DFT results

At the DFT-LDA level, body-centered cubic nickel shows a magnetic moment of 0.6 μB/atom. As measured, Ni (bcc, Im-3m) has a saturation moment per atom of 0.52 μB (film, grown on GaAs(100), thickness up to 3.5 nm).
According to PBE+U, CaNiCr3O8 in R-3m has a magnetic moment of 0.6 μB/atom.
According to DFT (PBEsol), MnRhNiSn in F-43m (+3% biaxial strain in the (111) plane) has a magnetic moment of 1.1 μB/atom. Experiment gives unstrained MnRhNiSn (L2_1 Heusler, Fm-3m) a saturation moment per atom of 1.01 μB.
At the DFT (PBEsol) level, PdCoNi2 in P-6m2 shows a magnetic moment of 0.8 μB/atom.
According to revPBE, Lu2TiAlO6 in I4/m has a magnetic moment of 0.1 μB/atom.
According to DFT (PBE), LaCo4B4 in P4_2/n has a magnetic moment of 0.0 μB/atom.
According to DFT (PBEsol), Mn3TeO6 (trimanganese tellurate) in R3 has a magnetic moment of 0.5 μB/atom.
According to DFT (PBE), TiNi in P-6m2 (on the lattice of TiCu) has a magnetic moment of 0.0 μB/atom.
According to PBE+U, EuCo9Au4 in I4/mcm has a magnetic moment of 0.6 μB/atom.
At the PBE+D3(BJ) level, HfVSe4 in P-3m1 ((0001) plane strained biaxially by -1%) shows a magnetic moment of 0.2 μB/atom.
At the vdW-DF-cx level, TaMnRuAl in F-43m ((001) plane strained biaxially by -1%) shows a magnetic moment of 0.2 μB/atom.
At the DFT (PBE) level, Co3PdFe3 in R3 shows a magnetic moment of 1.9 μB/atom.
At the PW91 level, L10 iron platinum in P4/mmm shows a magnetic moment of 1.6 μB/atom. In the lab, it shows a net moment of 1.7 μB/atom.
At the r2SCAN meta-GGA level, Li3Ni3OF7 in R3m shows a magnetic moment of 0.4 μB/atom.
At the r2SCAN meta-GGA level, Fe6Co6PtNi in P4mm shows a magnetic moment of 2.1 μB/atom.
According to DFT (PBE), Mg2CrO4 in I4/mmm has a magnetic moment of 0.3 μB/atom.